Simulation summary

1. LaIrGe (space group P6$_3$/mmc), (11$\bar{2}$0)-oriented surface, 6.4 Å film: HISS electronic density of states near the Fermi level (within about 0.2 eV) 0.819 states/eV per atom
2. Sc$_4$C$_3$ (space group I$\bar{4}$3d), yttrium-on-scandium substitution, 1 in 32: DFT (PBEsol) energy of substitution 0.8 eV
3. AuGaTe$_2$ (space group P1), neutral gold-on-gallium antisite (next to 1 Au and 4 Te), 32-atom cell: rVV10 computed HOMO-LUMO energy gap ΔE$_{HL}$ 0.024 eV
4. TaTe$_5$ (space group Cmcm), freestanding sheet, 1 layer: r²SCAN+D3(BJ) enthalpy of formation -0.1 eV/atom
5. La2AgF8 (space group C2/m): DFT (PBEsol) lowest optical phonon frequency at Γ (imaginary shown as negative) 47.13 1/cm
6. Ir$_3$Rh$_3$Pt$_2$Al$_8$ (space group Fmm2): PET-OMat-S (machine-learned potential) bulk modulus K 200 GPa
7. Zr$_2$VFe$_3$ (space group R$\bar{3}$m): DFT (r2SCAN) (remark: doubtful) lattice constant a 5.096 angstrom, unit-cell parameter c 12.30 angstrom
8. Sr$_2$PdAg (space group P4/mmm): DFT (PBEsol) lowest optical phonon frequency at Γ (imaginary shown as negative) 64.62 1/cm
9. HfZr$_2$S$_2$Te$_4$ (space group Cm): TM electronic density of states near the Fermi level (within about 0.4 eV) 0.255 states/eV per atom
10. Cs2TeI4 (space group I4/mmm), (101) surface, 6.4 Å film: DFT (PBEsol) ionization energy 5.0 eV
11. TiIn3 (space group I4/mmm): DFT (r2SCAN) lattice constant a 4.185 angstrom, unit-cell parameter c 9.597 angstrom
12. TaSiP (space group P4/nmm), (100)-oriented surface, 8.5 Å film: hybrid DFT (HSE06) work function Φ 4.7 eV
13. SrCaSb$_2$O$_2$Se$_3$ (space group Cm): OFR2 volume per atom 22 Å^3/atom
14. CuPN2 (space group I-42d), Cr substituting for P, 1 in 8: DFT (r2SCAN) energy of substitution -0.1 eV
15. CaSnO3 (space group Pnma), Na substituting for Ca, 1 in 8: DD-r²SCANH computed largest spacing between adjacent energy levels near the Fermi level 3.827 eV, computed HOMO-LUMO energy gap ΔE$_{HL}$ 1.056 eV, net magnetic moment of the simulation cell (spin only) 1 μB, largest atomic spin magnetic moment 0.417 μB [expt.: undoped CaSnO3 (Pnma): band gap 4.4 eV (powder, diffuse reflectance)]
16. BaPd6Ge4 (space group P-6m2): DFT (PBEsol) electronic density of states near the Fermi level (within about 0.4 eV) 0.440 states/eV per atom